Computed values

compound	symmetry	system	functional	remark	result	lab value
CsC7Bi3	Pc	-	r²SCAN	-	shear modulus 30 GPa; elastic modulus 74 GPa	-
Ta8W7Au6(001) surface	I4/mmm	-	the study of adsorption in HSE06+D4 (starting from r2SCAN's structures)	on one of two sides that nearly tie	energy change on hydrogen adsorption using the HSE06 hybrid functional with Grimme's D4 dispersion -0.27 eV	-
Al32AsP31	P-43m	-	an optimally tuned hybrid with spin-orbit coupling	-	calculated band-gap energy 2.5 eV	-
HfVP	Pnma	-	r²SCAN	-	total magnetic moment per atom 0.0 Bohr magnetons per atom	-
ZrTa2C3	C2/c	-	r²SCAN	-	bulk elastic modulus 302 GPa	-
Ti3TaC4	Pm-3m	-	r²SCAN	-	total magnetic moment per atom 0.0 Bohr magnetons per atom	-
Y13N15	Cmmm	-	r²SCAN	-	calculated lowest direct bandgap 0.33 eV	-
GdSn2NbV8O28	P-1	-	r²SCAN	the magnetic order is undecided	largest site-resolved magnetic moment 6.85 Bohr magnetons; net magnetization 0.12 T; FM stabilisation energy against the most favourable competing order 0.0 meV per magnetic atom	-
DyRuSi2	Immm	-	r²SCAN	-	ΔEf -0.8 eV/atom	-
FeBe2	Fd-3m	-	r²SCAN	-	ΔEf -0.2 eV/atom	-
Pb3Bi24ThTe12Se12S4	Cm	-	r2SCAN+rVV10	-	mean atomic volume 32 A^3/atom	-
tetragonal HfO2	-	-	HSE06	-	mean atomic volume 11 A^3/atom	HfO2 (P21/c): volume 11.53 Å³/atom (diffraction)
TlRh2O4	P21/m	(001) surface	r²SCAN	-	WF 4.0 eV	-
WPt4(301) surface	I4/m	-	r²SCAN	-	WF 4.9 eV	-
Y3NiPd	R-3	hydrogen interstitial defect (H_i)	r²SCAN	-	binding energy (BE) of one additional H atom 1.05 eV; relaxation volume Ω_rel of an interstitial hydrogen atom 0.2 Å³; change in total cell magnetisation on addition of one hydrogen atom 0.07 Bohr magnetons	-
VO2F	P21/c	-	r2SCAN+rVV10	-	calculated band-gap energy 2.1 eV	-
W5ReSi12	P2/m	-	r²SCAN	-	total magnetic moment per atom 0.0 Bohr magnetons per atom	-
Ti7In2B12	P-6m2	-	r²SCAN	-	area-weighted mean surface energy from the Wulff construction 0.84 J m⁻²; Wulff area fraction of the main facet family 80 %; ECS flatness 8.85; elongation of the Wulff shape 1	-
Ta7Nb2Au4C6	P2/m	-	r²SCAN	-	ΔEf -0.5 eV/atom	-
La2Mo6S9	P-1	neutral sulfur vacancy defect (Vac_S)	r²SCAN	-	ΔM_tot per vacancy 0.00 Bohr magnetons	-
ThZrBi	P4/nmm	-	r2SCAN+rVV10	-	total magnetic moment per atom 0.0 Bohr magnetons per atom	-
CoSn3	Cmmm	-	r²SCAN	-	total magnetic moment per atom 0.4 Bohr magnetons per atom	-
NaLiRh5CuAu4In20(100) surface	Cm	-	r²SCAN	on the NaRhAuIn4 side of (100), with the saddle 0.03 eV below the gas	DFT-r2SCAN reaction barrier for CO2 dissociation starting from the free molecule and clean surface 0.00 eV	-
LiGa4Al12As16	I-43m	-	r²SCAN	-	mean atomic volume 22 A^3/atom	-
SrLaN3	Cmcm	-	r²SCAN	-	total magnetic moment per atom 0.0 Bohr magnetons per atom	-
Li4MgIn2SiTe4Se4	P-42m	-	r2SCAN+rVV10	-	ρ 4.28 g/cm^3; decomposition energy ΔEd (compound minus competing phases) 47 meV atom⁻¹; energy of cohesion 3.34 eV/atom	-
Hf2InB2	P-6m2	-	r²SCAN	-	ΔEf -0.8 eV/atom	-
In2SnS4	Pnma	-	r2SCAN+rVV10	-	ΔEf -0.7 eV/atom	-
IrVO4	I41md	-	HSE06	-	ΔEf -1.7 eV/atom	-
TaW4Pt7(010) surface	C2	-	r²SCAN	-	surface energy 2.6 J m⁻²	-
CaTa8O18F6	Pmmm	-	r²SCAN	-	total magnetic moment per atom 0.0 Bohr magnetons per atom	-
Sr3RhPt2Sn3	P-62m	-	r²SCAN	-	total magnetic moment per atom 0.0 Bohr magnetons per atom	-